Simulation summary

According to MACE-MPA-0+D3(BJ) (machine-learned potential), BiSb5Te9 in Cm has an average volume per atom of 32.0 Å3/atom.
At the PBE level, a neutral vacancy on the aluminum sublattice (site 2 of 3) in ordered Ga0.5Al1.5O3 in R3 (pure-element reservoirs, 40-atom supercell) (remark: doubtful) shows a formation enthalpy of 11.69 eV.
According to PBE, InTe in C2/m (remark: doubtful: it includes the strain energy of another functional's geometry) has a ΔEf of -0.27 eV per atom. In experiments on InTe (I4/mcm), the formation enthalpy is -17.2 kcal/mol (298 K).
According to r²SCAN, a neutral vacancy on the niobium sublattice (next to 6 N) in Nb3CN2 in P-6m2 (pure-element reservoirs, 24-atom supercell) has a formation enthalpy of 4.16 eV.
According to r²SCAN, a sheet of TiS2 in P-3m1 (layer number N = 1) has an EA of 5.78 eV.
At the PBE level, V2Ti2Si3Ge in Fmm2 (remark: doubtful: it includes the strain energy of another functional's geometry) shows a formation energy referenced to the Pmm2 phases of TiVGe2 and TiVSi2 of 8.310 meV/atom.
According to PET-OMat-S (machine-learned potential), the (110) facet of NiPtFe2 in Pmmm (film thickness 6.3 Å) has a surface energy γ of 1.90 J/m².
At the PBE level, the (010) surface of ZrTiNbN3 in Imm2 (4.4 Å film) shows a DOS within ~0.2 eV of EF of 0.510 states/eV per atom.
At the PBEsol level, aluminum on the tin site (next to 2 C and 2 Ge) in SnSi2CGe2 in P1 (substitution level 1/6) shows a DOS within ~0.4 eV of EF of 0.173 states/eV per atom.
At the PBEsol level, the (110) facet of ordered PbS0.5Se0.5 in P4mm (film thickness 15.3 Å) shows a calculated band gap of 0.56 eV. In the lab, bulk PbS0.5Se0.5 (alloy, Fm-3m) shows a band gap of 0.33 eV (300 K).
At the SevenNet-0 (machine-learned potential) level, tavorite-type FeSO4F in C2/c (remark: not the ground state) shows a B0 of 42 GPa.
According to SevenNet-0 (machine-learned potential), iodine on the selenium site in ZrSSe in P-6m2 (substitution level 1/8) (remark: doubtful: it includes the strain energy of another functional's geometry) has an energy of substitution of 0.08 eV.
At the PBEsol+D3 level, AlGa2P3 in P3m1 shows a calculated max. energy gap near EF of 1.512 eV and a calculated E_gap (HOMO-LUMO) of 1.512 eV.
According to rVV10, N substituting for O (site 2 of 4) in CdSn5O6 in Pmm2 (8.33% N) has a DOS within ~0.4 eV of EF of 0.123 states/eV per atom.
According to PBEsol, a sheet of BiSbSe2Te has a unit-cell edge length a of 4.131 angstrom, an average distance from each atom to its closest neighbor of 2.885 angstrom, a vertical distance between the top and bottom atoms of 7.191 angstrom and an avg. distance from Se to its 3 NNs of 2.825 angstrom.
According to vdW-DF-C09, the (10-10) surface of ScInN2 in R-3m (3.8 Å film) has an EA of 4.00 eV.